| crystal | space group | system | theory | remark | result | experiment |
|---|---|---|---|---|---|---|
| anatase-type zirconium oxide | I4<sub>1</sub>/amd | - | DFT-LDA | - | cell volume per atom 13.9 A^3/atom | ZrO2 (P21/c): volume = 11.73 Å³/atom (298 K, diffraction) |
| (101) RuNi surface | P4/mmm | 8.5 Å slab | BLYP | doubtful: it includes the strain energy of another functional's geometry | surface formation energy 1.58 J/m2 | - |
| Bi<sub>2</sub>Sb<sub>2</sub>S<sub>3</sub>Te<sub>3</sub> | C2/m | - | PBE+D3(BJ) | - | formation energy -0.26 eV per atom | - |
| NaTlO<sub>2</sub> | R-3m | Cl<sub>O</sub>, 1 of 14 replaced | r²SCAN | - | computed widest gap in the density of states around E<sub>F</sub> 0.933 eV; computed energy of the lowest unoccupied state relative to the highest occupied state 0.000 eV | - |
| (110) zinc-blende Si<sub>0.5</sub>Ge<sub>0.5</sub> surface | - | H-capped slab of thickness 21.8 Å | GGA-PBEsol | - | EA 3.68 eV | - |
| scandium(III) chloride | R-3 | - | r2SCAN+D3(BJ) | - | hole effective mass (harmonic mean over directions) 1.497 m₀ | - |
| Cs<sub>4</sub>HfZrBr<sub>12</sub> | R-3m | - | PET-OMat-S+D3(BJ) (machine-learned potential) | - | elastic constant C<sub>44</sub> 5.24 GPa; frequency of the highest optical mode at Γ in the computed cell 239.5 cm^-1; Poisson's ratio (Voigt–Reuss–Hill average) 0.314; polycrystalline P-wave velocity 2.183 km/s; transverse sound velocity v<sub>t</sub> of the polycrystalline aggregate 1.137 km/s; Debye temperature from elastic wave velocities 114.9 K | - |
| ordered Hf<sub>0.25</sub>Zr<sub>0.75</sub>N | C2/m | neutral V<sub>Hf</sub>, 32-atom cell, chemical potentials of the pure elements | GGA-PBE | doubtful: it includes the strain energy of another functional's geometry | ΔE<sub>f</sub> 2.37 eV | - |
| zinc-blende GaP | F-43m | (110) surface, 11.7 Å film | HSE06@PBE | - | computed band gap 1.87 eV | bulk GaP (F-43m): band gap = 2.26 eV (approximate) |
| Zr3Cu2Zn | Fd-3m | neutral Cu-on-Zr antisite, 24-atom cell, from the pure elements | GGA-PBEsol | - | ΔE<sub>f</sub> 0.55 eV | - |
| Sc<sub>6</sub>Ga<sub>2</sub>CN<sub>7</sub> | R-3m | intermediate pair | r²SCAN | - | pair interaction energy (negative = attractive) -0.082 eV | - |
| (010) bismuth selenide iodide surface | Pnma | 4.2 Å slab | PBE+D3(BJ) | - | EA 3.96 eV | BiSeI (Pnma): electron affinity = 4.1 eV (film, UPS ionisation energy minus the measured optical gap) |
| Sr4ZrTi3O12 | Im-3m | - | rigid-ion Morse (force field) | - | compression modulus 171 GPa | - |
| Nb<sub>2</sub>Ru<sub>3</sub>Co<sub>3</sub> | P-4m2 | Au<sub>Ru</sub> (next to 4 Co, 4 Nb and 4 Ru), 16.7% Au doping | WC | - | density of states N(E) averaged over approximately E<sub>F</sub> ± 0.4 eV 0.989 states/eV per atom | - |
| zinc-blende tin monocarbide | - | - | GGA-PBE | - | computed band gap 0.64 eV | - |
| open-framework Si (Si24) | Cmcm | neutral Si vacancy (site 1 of 3), 36-atom cell | PW91 | doubtful | total spin moment per cell 0.475 μB; maximum local spin moment 0.171 μB | - |
| (111) Na<sub>2</sub>PtH<sub>6</sub> surface | Fm-3m | 12.5 Å slab | PET-OMAD-S+D3(BJ) (machine-learned potential) | - | surface formation energy 0.44 J/m2 | - |
| cubic trisodium bismuthide | - | Ge<sub>Bi</sub>, 1 of 8 replaced | GGA-PBEsol | - | lattice parameter a 7.569 angstrom; mean dopant–neighbour distance over the 8 closest atoms 3.183 angstrom; lattice volume change on a per-atom basis -1.170 % | - |
| WMo3Si8 | C2/m | neutral Si vacancy (site 2 of 4), 36-atom cell | r²SCAN | - | density of states N(E) averaged over approximately E<sub>F</sub> ± 0.4 eV 0.304 states/eV per atom | - |
| Pb2SSe | P2/m | - | r2SCAN+rVV10 | - | computed widest gap in the density of states around E<sub>F</sub> 0.535 eV; computed energy of the lowest unoccupied state relative to the highest occupied state 0.535 eV | PbS0.5Se0.5 (alloy, Fm-3m): band gap = 0.33 eV (300 K) |
| PtNiGe<sub>2</sub> | P2<sub>1</sub>/m | - | GGA-PBEsol | - | cell volume per atom 14.7 A^3/atom | - |
| Cs<sub>3</sub>RbWSeO<sub>6</sub> | P3 | - | DFT-LDA | - | density 5.013 g/cm^3; average nearest-neighbor distance 2.150 angstrom; lattice parameter a 6.478 angstrom; unit-cell parameter c 7.683 angstrom; mean bond length at the Cs site for 6-fold coordination 3.093 angstrom; mean bond length at the Rb site for 6-fold coordination 2.846 angstrom | - |
| (111) L12 Zr<sub>3</sub>Al surface | - | 7.6 Å slab | r²SCAN | - | density of states N(E) averaged over approximately E<sub>F</sub> ± 0.2 eV 1.696 states/eV per atom | - |
| GeSi<sub>5</sub> | Imm2 | - | DFT-LDA | - | cell volume per atom 20.4 A^3/atom | - |